DFT results

ordered LiI0.5Cl0.5 (P4/mmm) was studied in SevenNet-0 (machine-learned potential), where its mean atomic volume equals 22.8 Å^3/atom.
Ti3SiRu4 (Im-3m) was studied in GGA-PBEsol, where its density of states within about 0.4 eV of the Fermi energy equals 0.183 states/eV per atom, its modulus of rigidity (Hill average) equals 128.0 GPa, its Hill-averaged Young's modulus equals 327.8 GPa, its highest Γ-point phonon frequency of the simulation cell equals 320.1 cm-1, its mixing energy relative to TiRu and SiRu in the Pm-3m structure equals -78.95 meV/atom and its Hill-averaged Poisson ratio equals 0.280.
Within PET-OMAD-S (machine-learned potential), ScGa2AlN4 (Cmmm) (remark: without LO-TO splitting) is found to have a highest-frequency Γ mode without LO–TO splitting of 651 cm-1.
Experimentally, ZnSe (F-43m) has a band gap of 2.7 eV (p-type). cubic ZnSe was studied in LDA (VWN), where its theoretical bandgap equals 1.12 eV.
TaP (P-6m2) was studied in r²SCAN, where its density of states within about 0.2 eV of the Fermi energy equals 0.139 states/eV per atom, its Drude ħω_p (rms average over x, y and z) equals 2.147 eV, its in-plane Drude plasma frequency equals 1.910 eV, its bare c-axis plasma frequency ω_p,c equals 2.555 eV, its bulk resistivity × MFP, directional mean equals 50.93 10⁻¹⁶ Ω m² and its in-plane ρ_0 × λ (⊥ c) equals 62.26 10⁻¹⁶ Ω m².
Within DFT-LDA, Zn2SSe (P-4m2) (-1% biaxial strain in the (001) plane) is found to have a mean atomic volume of 20.0 Å^3/atom.
Within MACE-MPA-0 (machine-learned potential), TaAs (P-62m) is found to have a mean atomic volume of 20.0 Å^3/atom.
Within GGA-PBEsol, Ga2AlN3 (I-4m2) is found to have a second-order elastic constant C13 of 152.6 GPa, a second-order elastic constant C33 of 273.0 GPa, a second-order elastic constant C44 of 158.6 GPa, a Hill-averaged Poisson ratio of 0.263, a calculated Vickers hardness (empirical relation) of 16.50 GPa and a longitudinal wave speed c_L in a polycrystal of 8.076 km/s.
Within GGA-PBEsol, cubic CdF2 (at the lattice parameters of CaF2) is found to have a lowest zone-center optical phonon frequency (negative if imaginary) of 199.8 cm-1.
TaAlN2 (P3m1) was studied in GGA-PBEsol, where its lowest zone-center optical phonon frequency (negative if imaginary) equals 151.2 cm-1.
RuCu2Al (F-43m) (at the lattice parameters of NiCu2Al) was studied in GGA-PBEsol (remark: doubtful), where its density of states within about 0.2 eV of the Fermi energy equals 0.325 states/eV per atom.
Mo3Cu (Pm-3m) was studied in DFT-LDA, where its density of states within about 0.2 eV of the Fermi energy equals 0.571 states/eV per atom and its average v_F equals 6.304 10⁵ m/s.
MgZnSSe (Pmm2) (+2.4% equibiaxial strain in (010), other strain components zero) was studied in HSE06@PBE, where its theoretical bandgap equals 2.89 eV.
In experiments on Si (Fd-3m), the volume is 20.02 Å³/atom (diffraction). 2H-Si was studied in modified Tersoff (force field), where its mean atomic volume equals 20.1 Å^3/atom.
Ga3P2Sb (Imm2) was studied in PET-OMat-S (machine-learned potential), where its mean atomic volume equals 23.6 Å^3/atom.
Within GGA-PBEsol, AuNi2Si (Fm-3m) (remark: without LO-TO splitting) is found to have a highest-frequency Γ mode without LO–TO splitting of 226 cm-1.
Measurements on MgS (Fm-3m) find a formation enthalpy of -346 kJ/mol (298.15 K). Within PBE+D3(BJ), niningerite (MgS) is found to have an E_f of -1.62 eV/atom.
Experiment gives ZnO (zinc blende, F-43m) at ambient pressure a band gap of 3.27 eV. Within GLLB-SC, ZnO (F-43m) (at 5 GPa) is found to have a theoretical bandgap of 2.24 eV.
BeZnSeTe (P3m1) (-1% biaxial strain parallel to (0001)) was studied in GGA-PBEsol, where its polycrystalline transverse sound velocity equals 2.537 km/s and its Debye temperature from elastic wave velocities equals 301.3 K.
CuAl2 (P-3m1) was studied in GGA-PBE, where its density of states within about 0.2 eV of the Fermi energy equals 0.233 states/eV per atom.
Rh3Pt (Pm-3m) was studied in rev-vdW-DF2, where its density of states within about 0.4 eV of the Fermi energy equals 1.565 states/eV per atom and its alloy formation energy referenced to the Fm-3m phases of platinum and rhodium equals -21.20 meV/atom.
Within EAM (force field), D03 Cu3Al (+1.6% biaxial strain parallel to (001)) is found to have a mean atomic volume of 11.4 Å^3/atom.
As measured, CdS (P63mc) at ambient pressure has a volume of 25.12 Å³/atom (diffraction). wurtzite CdS (P6_3mc) (under 6 GPa) was studied in Stillinger-Weber (force field), where its mean atomic volume equals 22.8 Å^3/atom.
Measurements on unstrained AgInS2 (chalcopyrite, I-42d) find a band gap of 1.87 eV (direct). Within HSE, AgInS2 (R-3m) (on the lattice of NaInS2) is found to have a theoretical direct band gap of 0.951 eV.